Calculated properties

orthorhombic LiBaYTe$_3$ [Cmcm, orthorhombic]
functional: DFT-r2SCAN
average volume per atom: 32.6 A^3/atom

CdAlBiTe [R3m]
functional: r²SCAN+rVV10
average volume per atom: 33.1 A^3/atom

monoclinic Rb$_2$Mg$_2$Te$_3$ [C2/c, monoclinic]
functional: r²SCAN+rVV10
average volume per atom: 37.4 A^3/atom

double perovskite TaCoCa2O6
functional: r²SCAN+U
average volume per atom: 11.0 A^3/atom

monoclinic Cu$_2$ZnSiSe$_3$S [Cm, monoclinic]
functional: r²SCANh
average volume per atom: 20.3 A^3/atom

monoclinic Cd$_2$Sn$_2$AsP$_3$ [C2, monoclinic]
functional: DFT-HSE06
average volume per atom: 26.2 A^3/atom

tetragonal Sc$_5$Bi$_4$Te [I4/m, tetragonal]
functional: rev-vdW-DF2
average volume per atom: 26.4 A^3/atom

tetragonal GeVO$_4$ [I4$_1$md, tetragonal]
functional: DFT-r2SCAN
average volume per atom: 9.6 A^3/atom

Mg3Se2S [Cc]
functional: DFT-r2SCAN
average volume per atom: 24.9 A^3/atom

BiZrO4 [P-1]
functional: DFT-r2SCAN
average volume per atom: 13.3 A^3/atom

monoclinic Ta$_5$W$_{11}$ [Pm, monoclinic]
functional: DFT-PBEsol
average volume per atom: 16.2 A^3/atom

hexagonal LaHf$_3$N$_4$ [P6$_3$/mmc, hexagonal]
functional: DFT-r2SCAN
average volume per atom: 12.9 A^3/atom

orthorhombic Ho$_3$CrC$_3$ [Cmcm, orthorhombic]
functional: DFT-r2SCAN
average volume per atom: 15.8 A^3/atom

orthorhombic Zr$_3$TaN$_2$ [Cmcm, orthorhombic]
functional: DFT-r2SCAN
average volume per atom: 15.3 A^3/atom

monoclinic AsSeS [C2/m, monoclinic]
functional: r²SCAN+D4
average volume per atom: 22.8 A^3/atom

Ca3Cu2Al7 [R-3m]
functional: DFT-r2SCAN
average volume per atom: 19.1 A^3/atom

orthorhombic Fe$_3$Ir$_5$ [Cmmm, orthorhombic]
functional: DFT-r2SCAN
average volume per atom: 13.6 A^3/atom

MnFe4 [Fmmm]
functional: DFT-r2SCAN
average volume per atom: 12.1 A^3/atom

CoNbO4 [I41md]
functional: r²SCAN+rVV10
average volume per atom: 10.1 A^3/atom
measured: CoNbO4 (C2/m): volume 11.76 Å³/atom (diffraction)

γ-boron
functional: DFT-HSE06
average volume per atom: 6.9 A^3/atom
measured: B (R-3m): volume 7.87 Å³/atom (diffraction)

trigonal CsBiMnCl$_6$ [P312, trigonal]
functional: r²SCAN+rVV10
average volume per atom: 34.0 A^3/atom

Ga4GeBi2Te [I-42m]
functional: r²SCAN+rVV10
average volume per atom: 28.8 A^3/atom

monoclinic Sc$_3$RuSi$_3$ [C2/m, monoclinic]
functional: DFT-r2SCAN
average volume per atom: 17.4 A^3/atom

tetragonal Fe$_4$RhGe [P4/mmm, tetragonal]
functional: DFT-r2SCAN
average volume per atom: 12.4 A^3/atom